DFT results

With Tersoff (force field), we obtain for SiGe in P3m1 (+0.5% uniaxial strain along [1-100]) a volume of 21.3 A^3/atom.
With DFT-PBEsol, we obtain for TiNbAl<sub>6</sub> in No. 123 a volume of 15.6 A^3/atom.
Calculations on Ge<sub>2</sub>TiSiN<sub>4</sub> in No. 82 with DFT-PBEsol yield a volume of 13.0 A^3/atom.
Calculations on RuSe2 in P-3m1 with DFT (LDA) yield a volume of 18.3 A^3/atom. Experiment gives RuSe2 (Pa-3) a volume of 17.42 Å³/atom (diffraction).
With MEAM (force field), we obtain for Fe3CoNi8 in P2/m (+3% biaxial strain in the (010) plane) a volume of 11.6 A^3/atom.
With DFT-PBE, we obtain for ordered Sn<sub>0.25</sub>Si<sub>0.25</sub>Ge<sub>0.5</sub> in No. 115 a volume of 25.8 A^3/atom.
Calculations on PbSi3Ge4 in P3m1 with DFT-PBE yield a volume of 24.4 A^3/atom.
Calculations on SiHfCN in P4/mmm with MACE-MPA-0 (machine-learned potential) yield a volume of 11.0 A^3/atom.
Calculations on KCuH<sub>3</sub> in No. 140 (-1.2% uniaxial strain along [110]) with PET-OMat-S+D3(BJ) (machine-learned potential) yield a volume of 11.0 A^3/atom.
With PBE+U, we obtain for Na<sub>6</sub>TiCrO<sub>7</sub> in No. 7 a volume of 15.3 A^3/atom.
With DFT-PBE, we obtain for ordered PbTe<sub>0.5</sub>S<sub>0.5</sub> in No. 123 a volume of 31.8 A^3/atom.
With MACE-MPA-0 (machine-learned potential), we obtain for Mg5Zn2O7 in R-3m a volume of 9.8 A^3/atom.
Calculations on TlTaO3 in Pbcm with SevenNet-l3i5 (machine-learned potential) yield a volume of 19.5 A^3/atom.
With DFT-PBEsol, we obtain for GaSr<sub>2</sub>VO<sub>6</sub> in No. 123 a volume of 11.5 A^3/atom.
With DFT-PBE, we obtain for CoZnO<sub>2</sub> in No. 156 (remark: not the ground state) a volume of 12.2 A^3/atom.
Calculations on BeZn<sub>2</sub>S<sub>2</sub>Se in No. 156 with DFT-PBEsol yield a volume of 18.5 A^3/atom.